Calculated properties

Calculations on Ir2RuPtSi8 (space group Pmm2) with r2SCAN meta-GGA yield a formation enthalpy of -0.46 eV per atom. Calculations on a sheet of MnI2 with DFT (PBE) yield a mean NN distance of 2.917 Å, a geometric thickness (center to center of the outermost atoms) of 3.305 Å, an a of 4.163 Å and an average distance from the Mn site to its 6 nearest neighbors of 2.917 Å. Calculations on Si3GeO8 (space group Pmmm) (+0.5% uniaxial strain along [100]) with PET-OMat-S (machine-learned potential) yield a volume of 8.5 A^3/atom. With PET-MAD-S 1.6 (machine-learned potential), we obtain for Sn2NaAs2 (space group R-3m, no. 166) a formation enthalpy of -0.30 eV per atom. With HSE06@PBE, we obtain for Pb2SiGeN4 (space group P3m1, no. 156) ((0001) in-plane biaxial strain of +2%, no out-of-plane cell relaxation) a computed E_gap of 1.32 eV. With DFT (PBEsol), we obtain for MoHfN2 (space group Pnnm, no. 58) (uniaxial strain ε = -0.5% along [010]) a computed E_gap of 0.00 eV. With PET-MAD-S 1.6 (machine-learned potential), we obtain for PbGeSi14 (space group P-42m, no. 111) (remark: without LO-TO splitting) a highest Γ-point phonon frequency of 496 cm⁻¹. With DFT-LDA, we obtain for NbZrO4 (space group P4/mmm, no. 123) a density of states N(E) averaged over approximately EF ± 0.2 eV of 0.734 states/eV per atom. With PBE0, we obtain for SrTiO3 (space group Amm2) a computed smallest direct gap of 4.537 eV. Experiment gives SrTiO3 (cubic perovskite, Pm-3m) a smallest direct gap of 3.77 eV (single crystal, 300 K, spectroscopic ellipsometry). Calculations on cinnabar-type HgO (uniaxial strain ε = +1.5% along [1-100]) with PBE+D3(BJ) yield a lowest optical phonon frequency at Γ (imaginary shown as negative) of 36.33 cm⁻¹, an average ε∞ of 6.104 and a static refractive index n(0) averaged over directions of 2.471. In the lab, unstrained HgO (yellow, Pnma) shows a refractive index of 2.37. Calculations on BaNaP6 (space group Cm) (+3.38% shear strain between [001] and [010]) with r2SCAN+D3(BJ) yield a density of states N(E) averaged over approximately EF ± 0.2 eV of 0.184 states/eV per atom. With DFT (PBE), we obtain for a sheet of GeAsSe (+2% uniaxial strain in its plane, at right angles to a shortest lattice vector, other dimensions held) a computed smallest direct gap of 1.669 eV. With PBE+D3(BJ), we obtain for AlAuCl4 (space group C2/m, no. 12) a CBM effective mass of 0.49 m0. Calculations on ordered Sc0.6In0.4N (space group R-3m, no. 166) with WC yield a CBM effective mass of 0.60 m0. Calculations on ZrNbTaHfO8 (space group Cmm2, no. 35) (uniaxial strain ε = +1% along [100]) with r2SCAN meta-GGA yield a longest Ta bond length in the first coordination shell of 2.019 Å and an avg. transverse strain εT of -0.158 %. Calculations on CdCaBr4 (space group P2/m, no. 10) with HSE06@PBE yield a computed smallest direct gap of 4.135 eV.